At the r2SCAN level, Pb$_{3}$SnS$_{4}$ (C2/c, monoclinic) shows a mean atomic volume of 26.1 A^3/atom.
At the MACE-MPA-0+D3(BJ) (machine-learned potential) level, C3H20Cl2N2O5Pt (P-1) (at 1.5 GPa) shows a mean atomic volume of 8.7 A^3/atom. Measurements on C3H20Cl2N2O5Pt (P-1) at ambient pressure find a volume of 9.32 Å³/atom (150 K, diffraction).
At the MS-PBEl level, Sc$_{4}$As$_{2}$PSe (P4/mmm, tetragonal) shows a mean atomic volume of 20.4 A^3/atom.
According to PET-OMat-S (machine-learned potential), BiVO$_{3}$ (R3c, rhombohedral) has a mean atomic volume of 13.0 A^3/atom.